Computed values

Crystal & Symmetry & Case & Functional & Remark & ω_max(Γ) [cm⁻¹] & experimental value \\
\hline
AlSnMg6 & P4/mmm & - & PET-MAD-S 1.6 (machine-learned potential) & without LO-TO splitting & 266 & - \\
Sn3S2SeTe3 & R3 & - & rev-vdW-DF2 & doubtful: it relaxed to a cell whose proportions differ from the given one's by over 8%; without LO-TO splitting & 220 & - \\
CdThNAs & R-3m & +1.5% uniaxial strain parallel to [11-20] & SevenNet-0+D3(BJ) (machine-learned potential) & without LO-TO splitting & 553 & - \\
Hg4PbSeTe4 & R3m & - & GAM & without LO-TO splitting & 118 & - \\
NaAlH4 & Cmcm & - & PET-MAD-S 1.6+D3(BJ) (machine-learned potential) & without LO-TO splitting & 1888 & NaAlH4 (I41/a): highest zone-centre phonon = 1762 cm⁻¹ (Raman) \\
ZnNiBa2As2 & P-6m2 & - & PBEsol & without LO-TO splitting & 239 & - \\
AgCd2Ga & R3m & on the lattice of AgZn2Ga & PBEsol & without LO-TO splitting & 260 & - \\
Ag2La2O5 & C2/m & biaxial ε_∥ = -1.5%, (100) plane & SevenNet-l3i5 (machine-learned potential) & without LO-TO splitting & 542 & - \\
LiNO3 & R-3c & - & r2SCAN & without LO-TO splitting & 1406 & highest zone-centre phonon = 1385 cm⁻¹ (single crystal, polarized Raman spectroscopy) \\
BaSr2CaTe4 & Cmmm & - & PBEsol & without LO-TO splitting & 177 & - \\
L12 Pd3V & - & +0.75% uniaxial strain parallel to [111] & PET-OMat-S (machine-learned potential) & not the ground state; without LO-TO splitting & 209 & - \\
BeHg2SSe2 & P3m1 & - & PBEsol & without LO-TO splitting & 592 & - \\
3R-niobium(IV) selenide & - & -0.5% uniaxial strain parallel to [11-20] & r²SCAN+D3(BJ) & without LO-TO splitting & 285 & - \\
InCu4Mg & F-43m & - & r2SCAN & without LO-TO splitting & 307 & - \\
SnHg2SiAs4 & I-42m & - & SevenNet-0 (machine-learned potential) & without LO-TO splitting & 315 & - \\
AlGa5P4As2 & P3m1 & under uniaxial strain of +2% in the [11-20] direction, other dimensions fixed & r2SCAN & without LO-TO splitting & 456 & - \\
Al3GaP2As2 & Amm2 & +1.6% uniaxial strain along [100], other dimensions held & r2SCAN & without LO-TO splitting & 417 & - \\
Ti2ZrVGe2 & P-4m2 & - & HSE06 & without LO-TO splitting & 343 & - \\
B3 magnesium monosulfide & - & - & MACE-MPA-0 (machine-learned potential) & without LO-TO splitting & 303 & MgS (Fm-3m): highest zone-centre phonon = 240 cm⁻¹ (infrared spectroscopy) \\
AlGaNSb & Pmn21 & - & r2SCAN & doubtful: it relaxed to a cell whose proportions differ from the given one's by over 8%; without LO-TO splitting & 682 & - \\
ZnBa2SeO6 & Fm-3m & +2.4% biaxial (001) strain at constant perpendicular cell length & vdW-DF3-opt1 & without LO-TO splitting & 558 & - \\
InNaRb2I4 & P2/m & biaxial ε_∥ = -1.5%, (100) plane & r2SCAN & without LO-TO splitting & 114 & - \\
AlCo3Hf2 & R-3m & - & HSE06 & without LO-TO splitting & 449 & - \\
IrCuK2H6 & P-3m1 & +1% biaxial (0001) strain at constant perpendicular cell length & HSE06 & without LO-TO splitting & 2005 & - \\